{"compound": "pyrophanite (manganese titanate)", "space_group": "R3̄", "measured": "ordered moment 4.6 μB (for Mn, neutron diffraction)", "method": "mBEEF", "highest spin magnetic moment among all atomic sites [Bohr magnetons]": 4.478}
{"compound": "alpha-AuO₂F₆", "system": "at 1 GPa", "method": "r²SCAN+D3(BJ)-ATM", "highest spin magnetic moment among all atomic sites [Bohr magnetons]": 0.339}
{"compound": "double perovskite LiLa₂RuO₆", "measured": "ordered moment 2.2 μB (powder, for Ru, neutron diffraction)", "method": "r2SCAN", "remark": "not the ground state; doubtful: differences from other cells or methods may come from unequal k-meshes, smearings or other settings", "highest spin magnetic moment among all atomic sites [Bohr magnetons]": 1.744}
{"compound": "rhombohedral NiO (nickel(II) oxide)", "space_group": "R3̄m", "system": "-3% strain along the [11̄00] axis, no transverse cell relaxation", "measured": "unstrained NiO (rhombohedral, R-3m): ordered moment 2 μB (for Ni, neutron diffraction)", "method": "mBEEF", "highest spin magnetic moment among all atomic sites [Bohr magnetons]": 1.558, "strain energy E_s [meV atom⁻¹]": 12.18, "σ (uniaxial, tension positive) [GPa]": -10.73}
{"compound": "rhombohedral YFeB₂O₆", "space_group": "R3̄", "method": "r2SCAN", "remark": "not the ground state", "highest spin magnetic moment among all atomic sites [Bohr magnetons]": 4.137}
{"compound": "tetragonal Sr₂K₂NiO₂Te₂", "space_group": "I4/mmm", "method": "PBEsol+U", "remark": "not the ground state", "highest spin magnetic moment among all atomic sites [Bohr magnetons]": 1.755}
{"compound": "orthorhombic MnO₂ (manganese dioxide)", "space_group": "Pnnm", "system": "at 4.5 GPa", "measured": "MnO2 (P42/mnm) at ambient pressure: ordered moment 2.34 μB (for Mn)", "method": "BLYP+SOC", "highest spin magnetic moment among all atomic sites [Bohr magnetons]": 2.635, "highest atom-resolved orbital moment m_L in absolute value [Bohr magnetons]": 0.017}
{"compound": "gamma′-TiCo₃", "system": "(110) plane strained biaxially by -2.4%", "method": "LDA", "highest spin magnetic moment among all atomic sites [Bohr magnetons]": 0.189}
{"compound": "tetragonal Na₂MnSnS₄", "space_group": "I4̄", "system": "(001) plane strained biaxially by +2%", "method": "r²SCAN+rVV10", "remark": "doubtful: it relaxed to a cell whose proportions differ from the given one's by over 8%", "highest spin magnetic moment among all atomic sites [Bohr magnetons]": 4.324, "strain energy E_s [meV atom⁻¹]": 1.559, "average in-plane stress (σ_xx + σ_yy)/2 (tensile > 0) [GPa]": 0.562}
{"compound": "monoclinic Cu₂NiSnO₄", "space_group": "P2/m", "method": "r2SCAN", "highest spin magnetic moment among all atomic sites [Bohr magnetons]": 1.661}
{"compound": "monoclinic OsAlO₄", "space_group": "P2₁/c", "method": "HSE06", "highest spin magnetic moment among all atomic sites [Bohr magnetons]": 0.568}
{"compound": "tetragonal Fr₂MnI₂Cl₄", "space_group": "I4/mmm", "system": "(001) plane strained biaxially by +1%", "method": "TASK", "highest spin magnetic moment among all atomic sites [Bohr magnetons]": 3.842}
{"compound": "NdNi4In", "space_group": "F-43m", "method": "PBEsol", "highest spin magnetic moment among all atomic sites [Bohr magnetons]": 3.026}
{"compound": "monoclinic Cd₂MnI₅Cl", "space_group": "Cm", "system": "uniaxial strain ε = -3% along [100]", "method": "DSH", "highest spin magnetic moment among all atomic sites [Bohr magnetons]": 4.680}
{"compound": "orthorhombic copper germanate", "system": "(001) plane strained biaxially by -1%", "method": "HSE03", "remark": "not the ground state", "highest spin magnetic moment among all atomic sites [Bohr magnetons]": 0.771}
{"compound": "cubic VS₂ (vanadium disulfide)", "space_group": "Pa3̄", "system": "keeping the MnS₂ lattice", "method": "r²SCAN+rVV10", "highest spin magnetic moment among all atomic sites [Bohr magnetons]": 2.250}
{"compound": "monoclinic Ba₂Er₂O₅", "space_group": "C2/m", "system": "+2.25% biaxial strain in (010), no Poisson relaxation", "method": "r²SCANh", "highest spin magnetic moment among all atomic sites [Bohr magnetons]": 2.969}
{"compound": "monoclinic CoBa₂I₆", "space_group": "C2/m", "method": "LDA", "highest spin magnetic moment among all atomic sites [Bohr magnetons]": 2.251}
{"compound": "monoclinic Ca₅VO₆", "space_group": "C2/m", "system": "uniaxial strain ε = +1% along [010]", "method": "r2SCAN", "remark": "not the ground state", "highest spin magnetic moment among all atomic sites [Bohr magnetons]": 2.409, "strain energy E_s [meV atom⁻¹]": 0.800, "σ (uniaxial, tension positive) [GPa]": 1.966}
{"compound": "ZrAl2Mn3", "space_group": "P4/mmm", "method": "rev-vdW-DF2+SOC", "remark": "doubtful: the result may owe much to the strain of another method's geometry", "highest spin magnetic moment among all atomic sites [Bohr magnetons]": 2.750}
{"compound": "tetragonal AgNi₂AlO₄", "space_group": "I4̄2m", "system": "(110) plane strained biaxially by +1.2%", "method": "r2SCAN", "highest spin magnetic moment among all atomic sites [Bohr magnetons]": 1.630, "strain energy E_s [meV atom⁻¹]": -44.92, "average in-plane stress (σ_xx + σ_yy)/2 (tensile > 0) [GPa]": -3.452}
{"compound": "hexagonal RuAg₃", "space_group": "P6̄m2", "method": "HSE06", "remark": "doubtful", "highest spin magnetic moment among all atomic sites [Bohr magnetons]": 1.450}
{"compound": "rhombohedral BaSrLaRuO₆", "space_group": "R3", "system": "uniaxial strain ε = +3% along [112̄0]", "method": "SCAN0", "remark": "not the ground state", "highest spin magnetic moment among all atomic sites [Bohr magnetons]": 2.245}
{"compound": "tetragonal Co₂Ni₂GeSi", "space_group": "P4mm", "system": "keeping the Pd₂Ni₂GeSi lattice", "method": "r2SCAN", "highest spin magnetic moment among all atomic sites [Bohr magnetons]": 1.293}
{"compound": "triclinic MoN₂F₄", "space_group": "P1̄", "system": "at 4 GPa", "method": "vdW-DF2", "highest spin magnetic moment among all atomic sites [Bohr magnetons]": 1.706}
{"compound": "orthorhombic K₂V₂Br₅Cl", "space_group": "Amm2", "method": "vdW-DF2", "remark": "not the ground state", "highest spin magnetic moment among all atomic sites [Bohr magnetons]": 2.625}
{"compound": "triclinic Cu₃V₂O₈ (copper(II) orthovanadate)", "space_group": "P1̄", "method": "HISS", "highest spin magnetic moment among all atomic sites [Bohr magnetons]": 0.798}
{"compound": "trigonal LiFeF₆", "space_group": "P312", "method": "PBEsol", "remark": "doubtful: two programs disagree under PBEsol", "highest spin magnetic moment among all atomic sites [Bohr magnetons]": 2.212}
{"compound": "Cd2MnS3", "space_group": "P63mc", "system": "+3% biaxial strain in the (11-20) plane", "method": "LDA+U", "remark": "not the ground state", "highest spin magnetic moment among all atomic sites [Bohr magnetons]": 4.547}
{"compound": "trigonal InMnGaF₆", "space_group": "P312", "system": "(0001) plane strained biaxially by -1.5%", "method": "HSE06", "highest spin magnetic moment among all atomic sites [Bohr magnetons]": 4.464, "strain energy E_s [meV atom⁻¹]": 2.281, "average in-plane stress (σ_xx + σ_yy)/2 (tensile > 0) [GPa]": -1.422}
{"compound": "tetragonal Cs₂MoOBr₅", "space_group": "I4mm", "system": "(001) plane strained biaxially by +3%", "method": "PBEsol+U", "highest spin magnetic moment among all atomic sites [Bohr magnetons]": 0.972}
{"compound": "rhombohedral Ba₂SrMn₂O₈", "space_group": "R3̄m", "system": "(0001) plane strained biaxially by +0.75%", "method": "HSE12", "highest spin magnetic moment among all atomic sites [Bohr magnetons]": 1.665, "strain energy E_s [meV atom⁻¹]": 0.696, "average in-plane stress (σ_xx + σ_yy)/2 (tensile > 0) [GPa]": 0.978}